Crystal  Space group  System  Theory  Remark  Result  expt.
pseudowollastonite-type strontium germanate  -  -  HSE  -  calculated least direct gap 5.34 eV  SrGeO3 (cubic perovskite, Pm-3m): smallest direct gap 3.5 eV
Y3Te2  C2/m  -  r2SCAN+rVV10  -  volume 31.0 Å³ per atom  -
VTiB₂  Amm2  -  r²SCAN  -  density 5.14 g/cm³; energy above competing phases 17 meV/atom; cohesive energy 6.33 eV/atom; states at Fermi level 0.47 per eV per atom  -
In₃AgAs₂Se₂  P4̄m2  -  r2SCAN+rVV10  -  magnetic moment 0.00 μB per atom  -
(041)-oriented InZn₂Zr₂ surface  Cmmm  -  r²SCAN  -  work function 4.06 eV  -
Zr₃YN₄  Pm3̄m  -  GGA-PBEsol  -  bulk modulus 244 GPa  -
Mg3RuO6  R3  -  r²SCAN  -  bulk modulus 157 GPa  -
GaInSe₃  P6₁  -  HSE06 with spin-orbit coupling where it matters, at 300 K  -  density-of-states mass of the holes in HSE06 2.61 mₑ  -
cryolite-type potassium hexafluoroyttrate  P2₁/c  -  DD-r2SCANH with spin-orbit coupling  -  excess of the least direct gap over the band gap by DD-r2SCANH 0.10 eV  -
Zn₃Ir  Pm3̄m  -  r²SCAN  -  volume 13.6 Å³ per atom  -
MgZnSe2  Pmn21  Cu on Zn's site  r2SCAN+rVV10, against HSE06's band edges  -  defect's acceptor level, above the valence-band top 1.58 eV; defect's deepest level, from the nearer band edge 1.40 eV  -
(100)-oriented BeSiSb₂ surface  I4̄2d  -  r2SCAN+rVV10  -  surface energy 0.95 J/m²  -
spinel MgGa2O4  Fd-3m  -  DD-r2SCANH with spin-orbit coupling  -  calculated band gap 6.69 eV  -
Zr3Au  Pm-3m  -  r²SCAN  -  density 9.35 g/cm³; energy above competing phases 127 meV/atom; cohesive energy 5.37 eV/atom; states at Fermi level 1.60 per eV per atom  -
Al₃AgAs₂Te₂  P4̄m2  -  a search for surface states (r2SCAN)  -  calculated semilocal surface band gap 1.20 eV  -
Zn₂HgMg₂Se₅  Cm  -  r2SCAN+rVV10  -  share of the equilibrium shape on its main form of face 34 %; sphericity of the equilibrium shape 0.905  -
PdYGe  Imm2  -  r²SCAN  -  magnetic moment 0.00 μB per atom  -
CaC2-type barium peroxide  -  -  r2SCAN+rVV10  -  electrons' distance to the next band at their edge 2.30 eV; holes' least distance to the next band, among the states near their edge 0.00 eV; hole mass in the lightest direction 1.44 mₑ; hole mass in the heaviest direction 5.65 mₑ; distance from the holes' edge to the other spin's 0.00 eV; holes' distance to the next band at their edge 0.00 eV  -
GaSiSe  R3̄m  -  r²SCAN  -  shear modulus 20 GPa; Young's modulus 48 GPa  -
Bi₂Mn₂Ba₂O  P6₃/mmc  -  r²SCAN  -  bulk modulus 42 GPa  -
GaYBa₂Te₅  Cmc2₁  -  r2SCAN+rVV10  -  density 5.58 g/cm³; energy above competing phases 0 meV/atom; cohesive energy 4.26 eV/atom  -
NaYIrO4  Pnma  -  r²SCAN  the magnetic order is undecided  largest atomic moment 0.45 μB; magnetisation 0.00 T; size of the spin polarisation at Fermi level 0.00 %; lead of parallel spins over the best other order -2 meV per magnetic atom  -
RuCr₂  Fd3̄m  -  r²SCAN  -  formation energy 0.22 eV per atom  -
CoBa₂O₄  P2₁/c  -  r2SCAN+U  -  shear modulus 31 GPa; Young's modulus 81 GPa  -